Computed values

r2SCAN+rVV10 gives the (001) surface of Sc3CuSi2 [Pnma] a surface energy σ of 1.7 J m-2.

r2SCAN gives the (110) surface of Tm4Rh7Ge6 [Im-3m] a surface energy σ of 1.8 J m-2.

r2SCAN predicts that the (101) surface of MgAlSi [Pnma] has a work function φ of 3.7 eV.

the study of doping limits (r2SCAN, against HSE06's band edges) gives MgTeO4 [P2/c] a p-type doping limit above the VBM of 1.34 eV.

Experimentally, PbMo6S8 (R-3) has a volume of 18.63 Å³/atom (diffraction). r2SCAN predicts that lead molybdenum sulfide Chevrel phase has a volume of 19 Å³/atom.

r2SCAN gives Ba3La4O9 [Cc] a ΔH_f of -3.3 eV per atom.

r2SCAN predicts that Bi7GaV24O72 [C2] (no spin) has a ΔH_f of -2.3 eV per atom.

r2SCAN+rVV10 predicts that Bi4GeSe4 [P-3m1] has a net magnetic moment μ of 0.0 μB per atom.

r2SCAN predicts that Tl2SeS [Fmmm] has a high-frequency dielectric constant ε_∞ (r2SCAN) of 9.02.

RPBE gives the (1 1 0) facet of koutekite (Cu5As2) a RPBE adsorption energy of H of 0.01 eV, an adsorption energy of OH calculated with the RPBE functional of 0.37 eV and an E_ads(H) − E_ads(OH) (RPBE) of -0.36 eV.

the study of a defect (r2SCAN, against HSE06's band edges) gives the lithium interstitial (Li(i)) in Ca6Si2O [P2_1/c] a formation energy of the defect with the Fermi level at mid-gap, under growth conditions that favour it of 1.24 eV and a midgap interstitial formation energy E_form relative to the elemental phase of 1.21 eV.

r2SCAN predicts that Ca16PtSi7O32 [P1] has a volume of 14 Å³/atom.